[r²SCAN] Mg3Y2LuN3O3 (space group No. 12), on the lattice of Mg3LuSc2N3O3: CBM effective mass = 0.21 mₑ
[HSE06] Cs2MnFeC6N6 (space group No. 225): calculated Eg = 4.85 eV
[HSE06] FeCo2Rh (space group I4/mmm) (remark: doubtful: the run may have ended in a false, metastable or unconverged electronic or spin state): electronic density of states near the Fermi level (within about 0.2 eV) = 0.498 states/eV per atom, spin polarization around the Fermi energy = -58.10 %, maximum local spin moment = 3.490 μB, ΔE relative to I-4m2 = 39.24 meV per atom
[HSE06+D3] AuCl3 (space group No. 14), at 0.5 GPa: V/N = 27.0 Å3/atom; vs measured: AuCl3 (P21/c) at ambient pressure: volume = 26.81 Å³/atom (diffraction)
[LDA] MgZrNi4 (space group No. 216): electronic density of states near the Fermi level (within about 0.2 eV) = 0.559 states/eV per atom
[PBEsol] Ba2Fe3O5 (space group Cmmm): density = 5.983 g/cm3, average nearest-neighbor distance ⟨dNN⟩ = 2.060 Å, a-axis lattice constant = 3.853 Å, cell length b = 19.05 Å, c-axis length = 3.949 Å, Fe-site bond length averaged over the 4 nearest neighbours = 1.908 Å
[PBEsol] SrPbSn2O6 (space group No. 121): V/N = 13.4 Å3/atom
[PET-MAD-S 1.6 (machine-learned potential)] Ti3TaAl2C2 (space group No. 164): minimum optical phonon frequency ω_min at the Γ point (imaginary modes negative) = 49.41 1/cm
[HISS] HfVMo2N2 (space group No. 38): electronic density of states near the Fermi level (within about 0.2 eV) = 0.506 states/eV per atom
[PBEsol] Cs2LiOsC6N6 (space group No. 225): magnetic moment = 0.06 μB per atom
[AM05] YMn3Al3GaO12 (space group No. 148), spins parallel: maximum local spin moment = 3.152 μB
[PET-OMat-S (machine-learned potential)] BeHg5Te6 (space group P3m1): elastic stiffness constant C44 = 12.73 GPa, Poisson's ratio (Voigt–Reuss–Hill average) = 0.332, longitudinal sound velocity vl (polycrystalline) = 2.728 km/s, vt (polycrystal) = 1.367 km/s, Debye temperature (elastic) = 140.2 K
[r²SCAN] MgHfBi (space group P4/nmm): K0 = 71 GPa
[r²SCAN] La2AsN (space group P4/mmm), +1.2% uniaxial strain along [110]: V/N = 24.9 Å3/atom
[PBEsol] HgGeTe (space group No. 12), at 1 GPa: longest Hg–neighbour distance in the first coordination sphere = 3.353 Å, ΔV/V0 = -3.458 %
[r²SCAN] SnZn4Se5 (space group I4/mmm), at 10 GPa: V/N = 18.4 Å3/atom